formula & symmetry & system & method & remark & result & observed \\
\hline
hafnium orthosilicate & Cmmm & (001) biaxial strain, ε = -1% & PET-OMAD-S (machine-learned potential) & - & E$_{strained}$ − E$_{unstrained}$ 3.056 meV/atom; average in-plane normal stress (+ tensile, − compressive) -4.889 GPa & - \\
Ba3 Hf1 O9 Ti2 & P4mm & - & SevenNet-l3i5+D3(BJ) (machine-learned potential) & doubtful; without LO-TO splitting & top zone-centre optical mode 685 cm^-1 & - \\
Au1 Ni1 Pd1 Zn1 & P4/nmm & - & PBEsol & - & ρ 12.91 g cm⁻³; mean NN distance 2.596 Å & - \\
berndtite (tin(IV) sulfide) & P-3m1 & +3% biaxial strain parallel to (0001), zero out-of-plane strain & PET-OMAD-S+D3(BJ) (machine-learned potential) & without LO-TO splitting & top zone-centre optical mode 314 cm^-1 & unstrained SnS2 (P-3m1): highest zone-centre phonon 339 cm⁻¹ (single crystal, room-temperature far-infrared reflectivity) \\
SiO2 & P6222 & - & Vashishta (force field) & - & total-energy difference E − E_C2221 -1.94 meV/atom & - \\
gray antimony (Sb) & - & under +2.25% shear between [0001] and [1-100] & PBEsol & - & lowest zone-center optical phonon frequency (negative if imaginary) 82.00 cm^-1 & - \\
Pd1 Pt1 Si2 & Pmn2$_1$ & -1.5% strain applied along the [100] axis & PET-OMAD-S (machine-learned potential) & - & V/N 14.7 Å³/atom & - \\
Hf1 Pt1 Se4 & P2/m & (100) biaxial strain, ε = -1.2% & SevenNet-0+D3(BJ) (machine-learned potential) & - & E$_{strained}$ − E$_{unstrained}$ 1.576 meV/atom; average in-plane normal stress (+ tensile, − compressive) -0.957 GPa & - \\
Re1 S2 Se2 W1 & P-6m2 & - & r²SCAN+D3(BJ) & - & V/N 18.8 Å³/atom & - \\
In5Al2NAs6 & Imm2 & - & PBEsol & - & calculated energy gap 0.00 eV & - \\
wurtzite boron phosphide & - & - & r2SCAN & - & average electron effective mass 0.34 m_e & BP (zincblende, F-43m): electron mass 0.67 m_e (300 K) \\
chromium(VI) oxide & Ama2 & +1.5% strain applied along the [001] axis & PBE+D3(BJ) & without LO-TO splitting & top zone-centre optical mode 1049 cm^-1 & - \\